With DFT-PBEsol, we obtain for KMgZnBO3Br2 (R3) a static dielectric constant ε0 of 4.8.
With DFT-r2SCAN, we obtain for CuAcOTe (P4/nmm, No. 129) (+2% biaxial strain in the (001) plane) a static dielectric constant ε0 of 18.5.
Experimentally, unstrained AlP (F-43m) has a static permittivity of 9.8 (compilation). Calculations on AlP (P42/mnm, No. 136) (+3% biaxial strain in the (100) plane) with DFT-PBEsol (remark: doubtful) yield a static dielectric constant ε0 of 10.9.
Calculations on LiAgSc2Se3Te (P1) with DFT-r2SCAN yield a static dielectric constant ε0 of 8.6.
With DFT-r2SCAN, we obtain for HfTi3Si2C6 (P3m1) (+1.5% biaxial strain in the (0001) plane, other dimensions held) (remark: doubtful) a static dielectric constant ε0 of 21.1.
With DFT-r2SCAN, we obtain for MgCdO2 (R3m) (remark: doubtful) a static dielectric constant ε0 of 7.7.
When unstrained V2Mg3O8 (Cmce) is measured, the static permittivity is 9.4 (ceramic, microwave frequency). Calculations on V2Mg3O8 (Cmce, No. 64) (+1.5% biaxial strain in the (100) plane) with DFT-r2SCAN yield a static dielectric constant ε0 of 9.3.
Calculations on wurtzite-derived Zn2PN3 (+2% uniaxial strain along [100]) with DFT-PBEsol yield a static dielectric constant ε0 of 11.1.
Calculations on Ba3Hf2ZrO9 (P-3m1) with DFT-PBEsol yield a static dielectric constant ε0 of 54.4.
With DFT-r2SCAN, we obtain for MgSc2Se4 (I-42m) (on the lattice of MgAl2Se4) a static dielectric constant ε0 of 8.2.
Experiment gives SrO (Fm-3m) a static permittivity of 13.3 (273 K, dielectric measurement at 2 MHz). Calculations on rock-salt SrO (Fm-3m) with AM05 yield a static dielectric constant ε0 of 20.5.
Measurements on unstrained GaN (P63mc) find a static permittivity of 9 (300 K). Calculations on GaN (+3% biaxial strain in the (10-10) plane) with GAM (remark: doubtful) yield a static dielectric constant ε0 of 12.7.
Calculations on CdBeSe2 (P-4m2, No. 115) (on the lattice of BeZnSe2) with DFT-r2SCAN yield a static dielectric constant ε0 of 8.6.
With DFT-r2SCAN, we obtain for Bi2GeO5 (Cmc21, No. 36) a static dielectric constant ε0 of 32.6.
With DFT-r2SCAN, we obtain for BiF3 (Cmcm) a static dielectric constant ε0 of 105.3.
When SnPbO3 (phase not stated) at ambient pressure is measured, the static permittivity is 12 (ceramic, 293 K, at 1 MHz, high dielectric loss). Calculations on SnPbO3 (R-3, No. 148) (at 3 GPa) with DFT-PBEsol yield a static dielectric constant ε0 of 14.3.
Calculations on AuK2Cs3Sb2 (R-3m, No. 166) with DFT-PBEsol yield a static dielectric constant ε0 of 13.9.
With GAM, we obtain for Al2MgSe4 (I-42m, No. 121) a static dielectric constant ε0 of 8.4.
Calculations on CuSrBaLiO4 (Pmmm, No. 47) with DFT-PBEsol (remark: doubtful: two programs disagree under PBEsol) yield a static dielectric constant ε0 of 20.8.
Calculations on Au2K6IBr3 (C2, No. 5) with DFT-PBEsol yield a static dielectric constant ε0 of 5.9.
In experiments on unstrained In2SrO4 (Pnma), the static permittivity is 11.2 (polycrystal, infrared reflectivity). With DFT-PBEsol, we obtain for CaFe2O4-type In2SrO4 (-3% biaxial strain in the (010) plane) a static dielectric constant ε0 of 13.6.
Calculations on AlPOSe3 (P1, No. 1) with DFT-PBEsol yield a static dielectric constant ε0 of 8.3.
With DFT-r2SCAN, we obtain for Zn3CaMgSe5 (Imm2, No. 44) a static dielectric constant ε0 of 8.7.
Calculations on Sn2PbSrO6 (Imm2, No. 44) with DFT-PBEsol yield a static dielectric constant ε0 of 44.6.